First-principles data

GGA-PBE gives S_N (next to 2 Sc and 4 Y) in AlN6Sc2Y3 (P2/m, monoclinic) (substitution level 1/12) a lattice constant a of 5.794 Å, a cell length b of 3.344 Å, a unit-cell edge length c of 8.153 Å, a doped-site bond distance d_avg, averaged over the 6 nearest neighbours of 2.531 Å and a per-atom volume change ΔV/V0 of 3.751 %.

GGA-PBE gives Al2NiTi (I4/mmm, tetragonal) a lattice constant a of 4.320 Å, a unit-cell edge length c of 6.087 Å, a crystal density of 4.693 g/cc, an average distance from each atom to its closest neighbor of 2.642 Å and a smallest interatomic separation of 2.642 Å.

r2SCAN meta-GGA predicts that HT-clinoenstatite MgO3Si has a lattice constant a of 10.06 Å, a cell length b of 8.700 Å, a unit-cell edge length c of 5.304 Å, a crystal density of 3.110 g/cc, an average distance from each atom to its closest neighbor of 1.695 Å and a cell angle beta (conventional cell) of 112.5 degrees. Measurements on MgO3Si (phase not stated) find a density of 3.16 g/cm³.

DFT-LDA gives AsIn3P2 (P3m1, trigonal) a lattice constant a of 4.161 Å and a unit-cell edge length c of 20.54 Å.

GGA-PBE predicts that CN2Ti3 (P-3m1, trigonal) has a lattice constant a of 3.026 Å and a unit-cell edge length c of 7.408 Å.

DFT-LDA predicts that HfO4Si (I4_1/amd, tetragonal) has a lattice constant a of 6.524 Å, a unit-cell edge length c of 5.922 Å, a crystal density of 7.130 g/cc, an average distance from each atom to its closest neighbor of 1.698 Å and a smallest interatomic separation of 1.619 Å. In experiments on it, a = 6.572, c = 5.963 Å (hafnon (zircon type), synthetic) and the density is 7 g/cm³ (hafnon, zircon type).

GGA-PBEsol predicts that S substituting for N (site 3 of 4) in GeSi2N4 (P21/m) (1 in 16) has a lattice constant a of 7.964 Å, a cell length b of 3.036 Å and a per-atom volume change ΔV/V0 of 4.618 %.

GGA-PBE predicts that Nb_Hf in scheelite-type GeHfO4 (substitution level 1/4) has a lattice constant a of 4.901 Å, a unit-cell edge length c of 10.54 Å, a doped-site bond distance d_avg, averaged over the 8 nearest neighbours of 2.188 Å and a per-atom volume change ΔV/V0 of -0.902 %.

GGA-PBEsol predicts that Zn_In in AlInO3 (R32, rhombohedral) (substitution level 1/8) has a lattice constant a of 5.170 Å, a unit-cell edge length c of 13.56 Å, a doped-site bond distance d_avg, averaged over the 6 nearest neighbours of 2.165 Å and a per-atom volume change ΔV/V0 of -1.166 %.

r2SCAN meta-GGA predicts that Al_Ge in GeLi2O3 (Cmc2_1, orthorhombic) (substitution level 1/6) has a lattice constant a of 9.486 Å, a cell length b of 5.480 Å, a unit-cell edge length c of 4.864 Å, a doped-site bond distance d_avg, averaged over the 4 nearest neighbours of 1.756 Å and a per-atom volume change ΔV/V0 of -0.199 %.

GGA-PBE predicts that F_O in Cu2O (Pn-3m, cubic) (substitution level 1/8) has a lattice constant a of 4.339 Å, a doped-site bond distance d_avg, averaged over the 4 nearest neighbours of 2.034 Å and a per-atom volume change ΔV/V0 of 2.878 %.

GGA-PBEsol gives AlRu3 (Immm, orthorhombic) a lattice constant a of 2.888 Å, a cell length b of 4.323 Å, a unit-cell edge length c of 8.559 Å, a crystal density of 10.26 g/cc, an average distance from each atom to its closest neighbor of 2.508 Å and a smallest interatomic separation of 2.477 Å.

GGA-PBEsol predicts that HfSiS (P4/nmm) (under -1% of biaxial strain in the (001) plane) has a lattice constant a of 3.468 Å and a unit-cell edge length c of 7.986 Å. As measured, unstrained HfSiS (tetragonal PbFCl type, P4/nmm) has a = 3.52, c = 8 Å.

rev-vdW-DF2 predicts that Br_Se in ordered GeS0.5Se0.5 (Pmn2_1, orthorhombic) ((010) biaxial strain ε∥ = +2.4% (ordered-cell indexing), 25% Br) has a lattice constant a of 3.877 Å, a cell length b of 10.69 Å, a unit-cell edge length c of 4.458 Å, a doped-site bond distance d_avg, averaged over the 3 nearest neighbours of 2.944 Å and a per-atom volume change ΔV/V0 of 0.358 %.

DFT-LDA gives B substituting for C (site 2 of 6) in NbSi2C3 (P3m1) (5.56% B) a lattice constant a of 3.141 Å, a unit-cell edge length c of 16.10 Å, a doped-site bond distance d_avg, averaged over the 4 nearest neighbours of 2.063 Å and a per-atom volume change ΔV/V0 of 0.501 %.

DFT-LDA predicts that a (100) film of VO2 (about 11 Å thick) has a lattice constant a of 2.722 Å, a cell length b of 4.533 Å, an average distance from each atom to its closest neighbor of 1.827 Å and a z_max − z_min of the atomic positions of 11.03 Å.

PBE+D3(BJ) predicts that Bi_Sn in ordered Sn0.5Ge0.5Se2 (P-3m1, trigonal) (substitution level 1/4) has a lattice constant a of 3.765 Å and a doped-site bond distance d_avg, averaged over the 6 nearest neighbours of 2.821 Å.

r2SCAN+D3(BJ) gives In_Nb (site 1 of 2) in monoclinic NbTe2 (C2/m, monoclinic) (substitution level 1/9) a lattice constant a of 14.79 Å, a cell length b of 3.754 Å, a unit-cell edge length c of 9.341 Å, a doped-site bond distance d_avg, averaged over the 6 nearest neighbours of 2.942 Å and a per-atom volume change ΔV/V0 of 3.833 %.

GGA-PBE predicts that Cl substituting for S (site 3 of 5) in Zn6S5Se (P3m1) (1 in 20) has a lattice constant a of 3.905 Å, a unit-cell edge length c of 19.14 Å, a doped-site bond distance d_avg, averaged over the 4 nearest neighbours of 2.580 Å and a per-atom volume change ΔV/V0 of 1.694 %.

GGA-PBE predicts that Al_Sn in a sheet of Br6SnZn (substitution level 1/4) has a lattice constant a of 6.680 Å, a z_max − z_min of the atomic positions of 3.103 Å, a doped-site bond distance d_avg, averaged over the 6 nearest neighbours of 2.520 Å and a per-atom area change ΔA/A0 of -1.704 %.

r2SCAN+D3(BJ) gives a vanadium atom occupying a Mo lattice site in MoSe4Ti (P-6m2, hexagonal) (substitution level 1/4) a lattice constant a of 3.397 Å, a unit-cell edge length c of 12.72 Å, a doped-site bond distance d_avg, averaged over the 6 nearest neighbours of 2.498 Å and a per-atom volume change ΔV/V0 of -0.305 %.

GGA-PBE predicts that BaPSe3 (P2_1/c, monoclinic) has a lattice constant a of 7.143 Å, a cell length b of 8.129 Å, a unit-cell edge length c of 12.50 Å, a crystal density of 4.460 g/cc, an average distance from each atom to its closest neighbor of 2.439 Å and a cell angle beta (conventional cell) of 123.7 degrees. In experiments on it, a = 7.046 Å (single crystal, single-crystal X-ray diffraction, on the paper's own axes).

PBE+D3(BJ) gives P_Se in 1T-Se2Ta (P-3m1, trigonal) (5.56% P doping, -2.25% biaxial strain in the (0001) plane) a lattice constant a of 3.361 Å, a unit-cell edge length c of 6.170 Å, a doped-site bond distance d_avg, averaged over the 3 nearest neighbours of 2.462 Å and a per-atom volume change ΔV/V0 of -0.900 %.

GGA-PBE gives KBiS2 (R-3m) a lattice constant a of 4.157 Å, a unit-cell edge length c of 22.36 Å, a crystal density of 4.647 g/cc, an average distance from each atom to its closest neighbor of 2.959 Å and a smallest interatomic separation of 2.871 Å. Measurements on it find a = 4.13, c = 22.095 Å (293 K, synchrotron powder diffraction).